Calculations on Ba2LaTi3O9 (P2/m) with DFT-r2SCAN yield a lattice parameter along the a axis of 5.628 Å, a b lattice parameter of 3.966 Å and a c lattice constant of 8.884 Å.
Calculations on SnCuCa (P4/nmm, tetragonal) with DFT-r2SCAN yield a lattice parameter along the a axis of 4.489 Å, a c lattice constant of 6.911 Å, a mass per unit volume of 5.303 g/cm3, an average nearest-neighbour interatomic distance of 2.808 Å and a shortest nearest-neighbor distance of 2.662 Å.
Calculations on HfSn3O8 (P2) with DFT-r2SCAN yield a lattice parameter along the a axis of 4.799 Å, a b lattice parameter of 5.730 Å and a c lattice constant of 5.227 Å.
With DFT-r2SCAN, we obtain for Au3Yb7 (P63mc, hexagonal) a lattice parameter along the a axis of 10.14 Å and a c lattice constant of 6.382 Å. In experiments on it, a = 10.372, c = 6.514 Å (diffraction).
Calculations on gallium-site lead in GaCr2C MAX phase (Pb doping level: 12.5%) with DFT-PBEsol yield a lattice parameter along the a axis of 2.870 Å, a c lattice constant of 12.41 Å, a mean dopant–neighbour distance over the 12 closest atoms of 2.798 Å and a relative change in volume per atom of 3.052 %.
Calculations on Al4Ba (I4/mmm, tetragonal) with DFT-r2SCAN yield a lattice parameter along the a axis of 4.559 Å and a c lattice constant of 11.33 Å. Experimentally, Al4Ba (I4/mmm) has a = 4.539, c = 11.17 Å (tetragonal).
With DFT-r2SCAN, we obtain for Pb2AlTi5 (I4/mcm, tetragonal) a lattice parameter along the a axis of 10.66 Å, a c lattice constant of 5.214 Å, a mass per unit volume of 7.625 g/cm3, an average nearest-neighbour interatomic distance of 2.729 Å and a shortest nearest-neighbor distance of 2.607 Å.
With DFT-r2SCAN, we obtain for NiCo2TiSi2 (P21/m, monoclinic) a lattice parameter along the a axis of 5.621 Å, a b lattice parameter of 3.623 Å, a c lattice constant of 6.912 Å, a mass per unit volume of 6.622 g/cm3, an average nearest-neighbour interatomic distance of 2.312 Å and a lattice angle β of the conventional cell of 91.30 °.
Calculations on Ti3Ir (Immm) with DFT-r2SCAN yield a lattice parameter along the a axis of 3.075 Å, a b lattice parameter of 4.439 Å and a c lattice constant of 9.131 Å.
With DFT-r2SCAN, we obtain for oxygen-site phosphorus (next to 2 Ca and 4 Sr) in CaSrO2 (P4/mmm, tetragonal) (1 of 16 replaced) a lattice parameter along the a axis of 3.598 Å, a c lattice constant of 5.051 Å, a mean dopant–neighbour distance over the 6 closest atoms of 2.721 Å and a relative change in volume per atom of 4.889 %.
With DFT-r2SCAN, we obtain for mercury-site silver in Hg2BeTe3 (Cm, monoclinic) (1 of 12 replaced) a lattice parameter along the a axis of 7.633 Å, a b lattice parameter of 13.13 Å, a c lattice constant of 7.219 Å, a mean dopant–neighbour distance over the 4 closest atoms of 2.773 Å and a relative change in volume per atom of -0.809 %.
Calculations on Ga substituting for Al in InAlB4N6 (P3m1) (1 in 4) with DFT-r2SCAN yield a lattice parameter along the a axis of 2.805 Å, a c lattice constant of 14.23 Å, a mean dopant–neighbour distance over the 4 closest atoms of 1.855 Å and a relative change in volume per atom of 0.377 %.